Computed values

compound & symmetry & method & volume per atom [A^3/atom] & experiment \\
\hline
Sc$_2$Mg$_2$Rh intermetallic & I4/mmm & r2SCAN & 20.6 & - \\
LiSrC3O3N3 & C2/c & r2SCAN & 10.9 & volume = 10.94 Å³/atom (293 K, diffraction) \\
Mg3ZnIn2 & P4/mmm & r2SCAN & 21.0 & - \\
LaSnF7 & P21 & r2SCAN & 16.8 & - \\
Sc$_3$Ni$_2$In$_4$ intermetallic & P$\bar{6}$ & r2SCAN & 19.2 & - \\
CoNi intermetallic & R$\bar{3}$m & r2SCAN & 10.6 & - \\
lithium cadmium chloride LiCdCl$_3$ & P2$_1$/m & r2SCAN+rVV10 & 21.9 & - \\
SrCaCu4 & Immm & r2SCAN & 20.7 & - \\
C$_{12}$H$_{14}$Br$_2$CdN$_2$ & P2$_1$/c & r2SCAN+rVV10 & 10.7 & - \\
Pd$_5$PtAg$_6$ intermetallic & Immm & r2SCAN & 16.0 & - \\
Mg3MoPt12 & P4/mmm & r2SCAN & 15.2 & - \\
holmium nickel arsenide Ho$_2$Ni$_{12}$As$_7$ & P$\bar{6}$ & r2SCAN & 13.5 & - \\
scandium iridium antimonide ScIrSb & F$\bar{4}$3m & r2SCAN & 20.9 & - \\
PdV3S6 & P-1 & r2SCAN & 17.3 & - \\
Li3AcP2 & P-3m1 & r2SCAN & 19.1 & - \\
BaMgZnIn$_2$ intermetallic & I$\bar{4}$m2 & r2SCAN & 27.7 & - \\
K2HfF6 & C2/c & r2SCAN & 14.2 & - \\
BaAs$_2$Te$_4$ & Fdd2 & r2SCAN+rVV10 & 33.2 & - \\
lithium uranium neptunium sulfide Li$_4$U$_3$NpS$_8$ & R$\bar{3}$m & r2SCAN & 21.3 & - \\
yttrium scandium silver silicide YSc$_2$Ag$_4$Si$_4$ & Immm & r2SCAN & 18.0 & - \\
yttrium rhodium oxide YRh$_4$O$_8$ & R$\bar{3}$m & r2SCAN & 12.7 & - \\
TaNbIrPt & Pmmm & r2SCAN & 15.9 & - \\
sodium technetium fluoride NaTcF$_5$ & C2/c & r2SCAN & 15.0 & - \\
alpha-titanium & P6$_3$/mmc & r2SCAN & 17.3 & volume = 17.66 Å³/atom (diffraction) \\